Simulation summary

ZnMoO$_4$ (zinc molybdenum oxide) (P2/c), under uniaxial strain of -1.5% in the [001] direction by HSE06 hybrid DFT -> lattice constant a 4.727 angstrom, length of lattice vector b 5.838 angstrom, lattice parameter c 4.782 angstrom, theoretical density 5.672 g cm⁻³, average nearest-neighbour interatomic distance 1.834 angstrom, min. O–1NN distance 1.756 angstrom [experimental value: ZnMoO4 (P2/c): a = 4.698, b = 5.738, c = 4.896 Å (single crystal, 293 K, single-crystal X-ray diffraction, on the paper's own axes); unstrained ZnMoO4 (P-1): density 4.34 g/cm³]
VZrPtS$_6$ (P3m1) by HSE06+D3(BJ) -> enthalpy of formation -1.12 eV/atom
dhcp palladium, under uniaxial strain of +1.6% in the [11$\bar{2}$0] direction by vdW-DF-cx -> atomic volume 14.7 Å³/atom [experimental value: unstrained Pd (Fm-3m): volume 14.75 Å³/atom (diffraction)]
CaPbTi$_2$O$_6$ (Pmm2) by DFT (PBEsol) -> atomic volume 12.7 Å³/atom
ZnO$_2$ (zinc dioxide) (Pa$\bar{3}$), -0.5% biaxial strain parallel to (110) by DD-r²SCANH -> computed minimum direct energy gap 5.907 eV
KSr$_2$AsO (P4/mmm) by HSE12s -> conduction-band effective mass 0.19 m0
LiBa$_2$TiO$_6$ (Fm$\bar{3}$m) by MACE-MPA-0 (machine-learned potential) -> Hill-averaged shear modulus G$_H$ 21.53 GPa, Young's modulus E in the Hill approximation 58.83 GPa, c$_{11}$ 95.10 GPa, c$_{12}$ 62.39 GPa, c$_{44}$ 25.88 GPa, Poisson's ratio (Voigt–Reuss–Hill average) 0.366
Zr$_6$Ti$_4$ZnAg (I4/mmm) by optB86b-vdW (remark: doubtful: it includes the strain energy of another functional's geometry) -> enthalpy of formation -0.03 eV/atom
PtSi$_4$C$_4$Sn (P3m1) by r²SCAN-L -> atomic volume 12.8 Å³/atom
TaNbWRu (P4mm) by WC -> enthalpy of formation -0.23 eV/atom
MgNiTh$_2$N$_4$ (Pmm2), shear strain of +1.5% between the [001] and [100] directions by DFT (PBEsol) -> frequency of the lowest Γ-point optical mode (negative values denote imaginary frequencies) 72.53 cm-1
ThSi2-type yttrium disilicide, +3% biaxial strain parallel to (110) by r2SCAN meta-GGA -> lattice strain Δd/d$_0$ of the (110) planes -1.778 %
KNa$_2$RbAg$_2$Bi$_2$ (Pm) by DFT (PBEsol) -> atomic volume 32.1 Å³/atom
WAl$_2$Cu (P4/mmm) by EAM (force field) (remark: doubtful: it relaxed to a cell whose proportions differ from the given one's by over 8%) -> c$_{44}$ 51.27 GPa, Poisson's ratio (Voigt–Reuss–Hill average) 0.379, polycrystalline longitudinal sound velocity 4.303 km s⁻¹, transverse sound velocity v$_t$ of the polycrystalline aggregate 1.903 km s⁻¹, elastic Debye temperature θ$_D$ 253.4 K
Zr3TaNi2 (Fmm2) by r2SCAN meta-GGA -> atomic volume 17.4 Å³/atom
Mo2Cr3Fe (R-3m), at 8 GPa by PET-OMat-S (machine-learned potential) (remark: without LO-TO splitting) -> highest-frequency Γ mode without LO–TO splitting 405 cm-1
MgCu2SiTe3Se (Cm) by DFT (PBEsol) -> transverse sound velocity v$_t$ of the polycrystalline aggregate 2.038 km s⁻¹, elastic Debye temperature θ$_D$ 230.7 K
Hg4SSe2Te (R3m), on the lattice of Cd4SSe2Te by DFT (PBEsol) -> computed band-gap energy 0.00 eV
PdCu3 (Pmm2) by HSE06 hybrid DFT -> computed band-gap energy 0.00 eV [experimental value: PdCu3 (Fm-3m): band gap 0 eV (a metal, no gap)]
Mo3Cr (Immm) by DFT-LDA -> computed band-gap energy 0.00 eV
CdSc$_2$O$_4$ (P$\bar{4}$2m) by B3LYP -> atomic volume 17.0 Å³/atom
ilmenite-type LN (R$\bar{3}$), +2% biaxial strain parallel to (11$\bar{2}$0) by CHGNet 0.3.0 (machine-learned potential) (remark: without LO-TO splitting) -> highest-frequency Γ mode without LO–TO splitting 704 cm-1 [experimental value: unstrained LiNbO3 (R-3): highest zone-centre phonon 738 cm⁻¹ (powder, Raman scattering)]
Ti$_2$As (I4/mmm) by r2SCAN meta-GGA (remark: without LO-TO splitting) -> highest-frequency Γ mode without LO–TO splitting 382 cm-1
RbCdSbBr3Cl3 (P1), +0.8% uniaxial strain along [100] by HSE06 hybrid DFT -> computed band-gap energy 3.95 eV